PBEsol gives Ti₂AlC MAX phase a volume per atom of 14 Å³/atom. LDA predicts that Ca₂AlNbO₆ (space group #225) has a formation energy per atom of -3.4 eV atom⁻¹. r2SCANh gives bismuth trifluoride (space group #194) (at 7.5 GPa) a calculated direct gap E_g,dir of 6.913 eV and a median optical transition energy of 9.505 eV. SevenNet-0 (machine-learned potential) gives FePt₂Ag (space group #123) a lowest zone-center optical phonon frequency (negative if imaginary) of 69.21 cm-1. optPBE-vdW predicts that Gd3SnO (space group Pm-3m) has a net magnetic moment μ of 4.2 Bohr magnetons per atom. TASK gives Sr₃Bi₂Te₆ (space group #166) a hole effective mass (harmonic mean over directions) of 0.547 m_e. r2SCAN predicts that Cu₂TiO₄ (space group #227) has a volume per atom of 10 Å³/atom. PBEsol predicts that W₂Pt₄Ni₃ (space group #12) (+1.2% uniaxial strain along [100]) has a volume per atom of 14 Å³/atom. PET-OMat-S (machine-learned potential) predicts that TiNb₅B₃ (space group #146) has a G_Hill of 43.81 GPa, a Hill Young's modulus E_H of 120.9 GPa, a second-order elastic constant C11 of 303.2 GPa, a second-order elastic constant C12 of 113.6 GPa, a second-order elastic constant C13 of 96.57 GPa and a second-order elastic constant C33 of 288.6 GPa. r2SCAN gives LiLa2O3H (space group Immm) (+4.5% shear strain between [100] and [010]) a hole effective mass (harmonic mean over directions) of 0.972 m_e, a strain energy per atom of 5.009 meV/atom and a shearing stress (τ) of 2.896 GPa. r2SCAN predicts that CaZrSiGeO₇ (space group #1) (-2.4% biaxial strain in the (001) plane) has a volume per atom of 13 Å³/atom. HSE06+D3 gives HI₃ (space group #11) an a-axis lattice constant of 6.027 Å, a lattice constant b of 4.635 Å, a lattice constant c of 12.57 Å, a calculated density of 3.732 g/cm³, a mean nearest-neighbour (NN) spacing of 2.141 Å and a lattice parameter β (conventional cell) of 104.7 deg. r2SCAN+D3(BJ) gives C₆H₁₀Br₂HgN₂S₄ (space group #2) (at 3 GPa) an electron band mass of 2.08 m_e. r2SCAN predicts that Ta₂IrAl₅ (space group #12) (+3.6% uniaxial strain along [010]) has a calculated band gap of 0.0 eV. vdW-DF-cx gives AlN (space group F-43m) (at 6 GPa) a volume per atom of 10 Å³/atom. Measurements on AlN (P63mc) at ambient pressure find a volume of 10.43 Å³/atom (diffraction). PBEsol gives W₂RuCu (space group #123) a DOS within ~0.2 eV of E_F of 0.601 states/eV per atom, an average v_F of 4.751 10⁵ m/s, a G_Hill of 113.3 GPa, a Hill Young's modulus E_H of 301.0 GPa, a second-order elastic constant C11 of 370.7 GPa and a second-order elastic constant C12 of 288.8 GPa. r2SCAN predicts that Cu2ZnGeS4 (space group Ama2) (-0.75% biaxial strain in the (100) plane) has a DOS within ~0.4 eV of E_F of 0.310 states/eV per atom, a strain energy per atom of 0.745 meV/atom and an average of the two in-plane principal stresses (tension taken as positive) of -0.677 GPa. LDA gives calcium iridate (space group #182) (+1.5% biaxial strain in the (0001) plane) a volume per atom of 13 Å³/atom. In the lab, unstrained CaIrO3 (Cmcm) shows a volume of 11.29 Å³/atom (2 K, diffraction). TPSS gives CsKP3 (space group Fmmm) (remark: doubtful: it includes the strain energy of another functional's geometry) a formation energy per atom of -0.5 eV atom⁻¹. PBEsol gives SrAg₂Sn₃ (space group #191) (on the lattice of SrAg2Al3) a K_0 of 167 GPa. PBEsol gives Zr2MnIr2NiAl2 (space group P-4m2) a lowest zone-center optical phonon frequency (negative if imaginary) of 96.30 cm-1. N12 gives Au₂AlGaO₄ (space group #166) a volume per atom of 11 Å³/atom. r2SCAN gives Mg₄Ag₂Au₄InHg (space group #10) a volume per atom of 18 Å³/atom. PBEsol+DMFT predicts that NbSi₂O₆ (space group #162) has a largest paramagnetic-state d-shell local moment at long times of 0.936 μB and a largest instantaneous d-electron local moment of 1.475 μB.